DFT results

Crystal	Space group	experiment	Functional	Volume per atom [Å^3/atom]
Sr₇Mn₂O₁₁	I4/mmm	-	r2SCAN+U	14.2
Ba₃Nd₂O₆	R3̄	-	r²SCAN	21.8
half-Heusler ZrPdPb	F4̄3m	-	GGA-PBE	22.7
LuFe₂SiC	Cmcm	-	r²SCAN	13.0
PbAuCl₂F	Cmme	-	HSE	25.9
OsNF₅	P1̄	-	r²SCAN	14.7
Li₂BaTiO₄	I4̄2m	-	HSE	13.3
Sr₂BiTe₂	Pmn2₁	-	r2SCAN+rVV10	36.8
KHPO₃F	P2₁/c	KHPO3F (P21): volume 14.00 Å³/atom (diffraction)	r2SCAN+rVV10	13.1
EuScO₃	R3c	EuScO3 (Pnma): volume 12.59 Å³/atom (diffraction)	r²SCAN	13.1
RhAsP	P2₁/c	-	r²SCAN	16.3
Rb₃GeSe₃	C2/m	-	r2SCAN+rVV10	34.0
NaIO₃	Pc	NaIO3 (Pna21): volume 14.94 Å³/atom (diffraction)	r2SCAN+rVV10	16.0
TlBiPo₂	R3̄m	-	r2SCAN+rVV10	36.6
MgAgAu	P6₃/mmc	-	r²SCAN	17.6
BiInS₃	Pnma	-	HSE06+D3	22.8